First-principles data

| formula | space group | system | functional | remark | result | observed |
|---|---|---|---|---|---|---|
| NaAgCl2 | P-3m1 | -1.5% biaxial strain in the (0001) plane | HSE06@PBE | - | calculated E_g^dir 3.118 eV | - |
| Rh5B4 | P63/mmc | -0.5% uniaxial strain along [11-20] | PBEsol | doubtful | D(E) averaged from about 0.4 eV below to about 0.4 eV above E_F 0.327 states/eV per atom | - |
| trigonal Ti2Pt3Se10 | P-3m1, no. 164 | biaxial ε_∥ = -1.2%, (0001) plane | PBE+D3(BJ) | - | V/N 20.4 Å³/atom | - |
| C-type yttrium(III) oxide | - | - | PBE | - | V/N 15.1 Å³/atom | volume 14.89 Å³/atom (diffraction) |
| GaS (gallium monosulfide) | - | two-dimensional structure, ε_biax = +4.5% in plane | LDA | - | m_e* 0.18 m_0 | - |
| rhombohedral AlAg | R-3m, no. 166 | - | r2SCAN | - | D(E) averaged from about 0.2 eV below to about 0.2 eV above E_F 0.311 states/eV per atom; average Fermi velocity 9.873 10⁵ m/s | - |
| Bi5SbSeTe8 | - | two-dimensional structure, ε_biax = +2% in plane | revPBE+D3(BJ) | - | ionization potential (IP) 5.33 eV | - |
| tetragonal FeCo2Mn2 | I4/mmm, no. 139 | - | PBE | - | E_f 0.05 eV atom⁻¹ | - |
| rhombohedral TaZrCN | R3m, no. 160 | - | PET-MAD-S 1.6 (machine-learned potential) | - | E_f -1.27 eV atom⁻¹ | - |
| triclinic Mn2FeSi12 | P-1, no. 2 | - | PBE | - | V/N 14.5 Å³/atom | - |
| GaAlO3 | R32 | +1.5% biaxial strain in the (0001) plane | LDA (VWN) | - | calculated energy gap 3.71 eV | GaAlO3 (alloy, R-3c): band gap 6.45 eV (film, XPS energy-loss onset) |
| orthorhombic TiNbGe2Si2 | F222, no. 22 | - | TPSS | - | E_f -0.52 eV atom⁻¹ | - |
| MnVO4 | Cmmm | -2% biaxial strain in the (001) plane | PBE | - | V/N 9.5 Å³/atom | - |
| hexagonal PdIrGe | P63/mmc, no. 194 | at p = 4 GPa | PBE | - | D(E) averaged from about 0.2 eV below to about 0.2 eV above E_F 0.524 states/eV per atom | - |
| monoclinic Pb5Se3Te2 | C2/m, no. 12 | biaxial ε_∥ = -0.8%, (0001) plane | r2SCAN | - | length of lattice vector a 7.683 angstrom; cell parameter along the b axis 4.433 angstrom; unit-cell parameter c 18.56 angstrom; density ρ 8.105 g/cm^3; mean distance to the closest neighbouring atom 3.137 angstrom; shortest Te nearest-neighbour distance 3.231 angstrom | - |
| Zr2GeO6 | Immm | - | PBE0@PBE | - | calculated energy gap 2.93 eV | - |